First-principles data

With MACE-MPA-0 (machine-learned potential), we obtain for tetragonal gamma-lithium aluminate a polycrystalline shear modulus in the Voigt-Reuss-Hill approximation of 53.75 GPa, a Hill Young's modulus E<sub>H</sub> of 134.8 GPa, a C11 of 138.2 GPa, a C12 of 62.22 GPa, a C13 of 63.86 GPa and a C33 of 168.8 GPa. Calculations on orthorhombic Ag<sub>5</sub>CuSn<sub>2</sub> in Pmm2, #25 with SevenNet-l3i5 (machine-learned potential) yield a polycrystalline shear modulus in the Voigt-Reuss-Hill approximation of 11.91 GPa, a Hill Young's modulus E<sub>H</sub> of 34.09 GPa, a Poisson's ratio (Hill) of 0.432, a longitudinal wave velocity of the polycrystalline aggregate of 3.262 km s⁻¹, a transverse wave speed c<sub>T</sub> in a polycrystalline solid of 1.131 km s⁻¹ and a Debye temperature derived from elastic moduli of 144.1 K. With SevenNet-l3i5 (machine-learned potential), we obtain for chalcopyrite magnesium silicon arsenide a polycrystalline shear modulus in the Voigt-Reuss-Hill approximation of 20.24 GPa, a Hill Young's modulus E<sub>H</sub> of 54.40 GPa, a C11 of 84.54 GPa, a C12 of 51.88 GPa, a C13 of 49.34 GPa and a C33 of 62.03 GPa. With PET-OMAD-S+D3(BJ) (machine-learned potential), we obtain for zinc-blende cadmium telluride a polycrystalline shear modulus in the Voigt-Reuss-Hill approximation of 13.02 GPa, a Hill Young's modulus E<sub>H</sub> of 35.64 GPa, a C11 of 54.85 GPa, a C12 of 40.25 GPa and a C44 of 19.18 GPa. Measurements on it find a shear modulus of 14.2 GPa, a Young's modulus of 37 GPa (zincblende), a C11 of 53.5 GPa (cubic), a C12 of 36.8 GPa (298 K) and a C44 of 19.94 GPa (zincblende, 298 K). Calculations on rhombohedral antimony telluride in R-3m, #166 with PBE+D3(BJ) yield a polycrystalline shear modulus in the Voigt-Reuss-Hill approximation of 25.85 GPa, a Hill Young's modulus E<sub>H</sub> of 64.04 GPa, a C11 of 81.43 GPa, a C12 of 20.03 GPa, a C13 of 28.65 GPa and a C33 of 53.94 GPa. In experiments on it, the shear modulus is 18 GPa (polycrystal, 300 K, resonant ultrasound) and the Young's modulus is 45 GPa (polycrystal, 300 K, resonant ultrasound). Calculations on hexagonal NdAuPb in P6<sub>3</sub>mc, #186 with MACE-MPA-0 (machine-learned potential) yield a polycrystalline shear modulus in the Voigt-Reuss-Hill approximation of 33.97 GPa, a Hill Young's modulus E<sub>H</sub> of 87.01 GPa, a C11 of 131.8 GPa, a C12 of 70.86 GPa, a C13 of 39.99 GPa and a C33 of 72.74 GPa. With DFT (PBE), we obtain for tetragonal ScInN<sub>2</sub> in P4/mmm, #123 a polycrystalline shear modulus in the Voigt-Reuss-Hill approximation of 109.2 GPa, a Hill Young's modulus E<sub>H</sub> of 269.6 GPa, a C11 of 341.4 GPa, a C12 of 61.91 GPa and a C13 of 113.8 GPa. Calculations on tetragonal CdZnS<sub>2</sub> in P-4m2, #115 with DFT (PBEsol) yield a polycrystalline shear modulus in the Voigt-Reuss-Hill approximation of 24.43 GPa, a Hill Young's modulus E<sub>H</sub> of 65.66 GPa, a C11 of 109.1 GPa, a C12 of 38.33 GPa and a C13 of 60.95 GPa. With MACE-MPA-0 (machine-learned potential), we obtain for orthorhombic PtCoGeSi in Pmn2<sub>1</sub>, #31 a polycrystalline shear modulus in the Voigt-Reuss-Hill approximation of 73.91 GPa and a Hill Young's modulus E<sub>H</sub> of 194.2 GPa. With PET-OMAD-S (machine-learned potential), we obtain for Ba2YBiO6 in Fm-3m (on the lattice of Ba2YNbO6) a polycrystalline shear modulus in the Voigt-Reuss-Hill approximation of 78.68 GPa, a Hill Young's modulus E<sub>H</sub> of 201.3 GPa, a C11 of 303.5 GPa, a C12 of 76.61 GPa, a C44 of 61.36 GPa and a Poisson's ratio (Hill) of 0.280. Calculations on HfTiSiGe in Pm with PET-OMat-S (machine-learned potential) yield a polycrystalline shear modulus in the Voigt-Reuss-Hill approximation of 75.75 GPa, a Hill Young's modulus E<sub>H</sub> of 191.9 GPa, a Poisson's ratio (Hill) of 0.267, a longitudinal wave velocity of the polycrystalline aggregate of 5.416 km s⁻¹, a transverse wave speed c<sub>T</sub> in a polycrystalline solid of 3.056 km s⁻¹ and a Debye temperature derived from elastic moduli of 395.6 K. Calculations on rhombohedral Ru<sub>2</sub>PtNiSi<sub>8</sub> in R3m, #160 with SevenNet-l3i5 (machine-learned potential) yield a polycrystalline shear modulus in the Voigt-Reuss-Hill approximation of 18.53 GPa, a Hill Young's modulus E<sub>H</sub> of 53.50 GPa, a C11 of 166.7 GPa, a C12 of 136.5 GPa, a C13 of 154.8 GPa and a C33 of 241.3 GPa.